First-principles data

Calculations on HfPdGeSi (space group Pmn21) with GGA-PBEsol yield a minimum optical phonon frequency ω$_{min}$ at the Γ point (imaginary modes negative) of 76.30 cm-1.
With HSE, we obtain for NbRu$_3$ (space group R$\bar{3}$m, no. 166) a mean density of states in a window of roughly ±0.4 eV centred on E$_F$ of 0.874 states/eV per atom.
Calculations on LaBiAl$_2$O$_6$ (space group Imm2, no. 44) ([100] axis strained uniaxially by +3%) with SevenNet-0 (machine-learned potential) (remark: without LO-TO splitting) yield a highest phonon wavenumber at q = 0 (without LO–TO splitting) of 714 cm-1.
Calculations on InGa$_3$As$_4$ (space group Pmm2, no. 25) (biaxially strained by -0.5% in the (010) plane) with HISS yield a minimum optical phonon frequency ω$_{min}$ at the Γ point (imaginary modes negative) of 65.54 cm-1.
Calculations on Li3SbS4 (space group P-43m) (+1% biaxial strain in the (001) plane) with r2SCAN+SOC yield a calculated band gap E$_g$ of 1.60 eV.
With HSE, we obtain for La$_2$Ag$_2$SbP (space group P$\bar{6}$m2, no. 187) (remark: doubtful: it includes the strain energy of another functional's geometry) a heat of formation of -0.85 eV per atom.
Calculations on Co$_4$Ni$_2$Al$_3$In$_3$ (space group I4/mmm, no. 139) with HSE (remark: doubtful) yield a cell volume per atom of 14.0 A^3/atom.
Calculations on alpha-NbPd$_3$ with OFR2 yield a mean density of states in a window of roughly ±0.2 eV centred on E$_F$ of 0.472 states/eV per atom and an average Fermi velocity of 4.567 10⁵ m/s.
Calculations on Ti$_5$MoSb$_2$ (space group P$\bar{4}$m2, no. 115) with PET-OMat-S (machine-learned potential) (remark: without LO-TO splitting) yield a highest phonon wavenumber at q = 0 (without LO–TO splitting) of 308 cm-1.
Calculations on FrRbKH$_3$ (space group C2/m, no. 12) with GGA-PBEsol yield a calculated band gap E$_g$ of 2.13 eV.
With MS1, we obtain for HfZr$_2$Ru$_3$ (space group P4/mmm, no. 123) a heat of formation of -0.78 eV per atom.
Calculations on SnCl$_2$ (space group C2/m, no. 12) with HSE yield a calculated band gap E$_g$ of 2.78 eV. Experimentally, SnCl2 (Pnma) has a band gap of 3.9 eV (300 K, diffuse reflectance).